| crystal | symmetry | theory | result | measured |
|---|---|---|---|---|
| tetragonal CoMgK2F6 | P4/mmm | r²SCAN+U | largest local moment 2.62 Bohr magnetons; saturation magnetization 0.00 T; energy advantage of parallel spin alignment over the best alternative arrangement -37 meV per magnetic atom | - |
| tetragonal Ni8Mg | P4/mmm | r2SCAN | formation energy 0.0 eV/atom | - |
| monoclinic Hf4Lu2O11 | Cm | G0W0 with the Bethe-Salpeter equation (from r²SCAN) | lowest direct exciton energy (G0W0+BSE) 6.17 eV; computed exciton binding energy included in the optical gap 0.64 eV | - |
| cubic PtCs2Cl6 | Fm-3m | PBE | V/N 33 Å^3/atom | volume 29.41 Å³/atom (diffraction) |
| orthorhombic Pb2Cl3F | Fmm2 | HSE06 | computed band-gap energy 4.3 eV | - |
| orthorhombic Cu8K2S7 | Imm2 | r2SCAN | total magnetic moment per atom 0.0 μB/atom | - |
| tetragonal Cu2Y2O5 | I4_1/amd | r2SCAN | computed lowest direct bandgap 1.03 eV | - |
| Na2Cd2O3 | Imma | r²SCAN+U | density 4.99 g/cm³; E_compound − E_competing phases 36 meV/atom | - |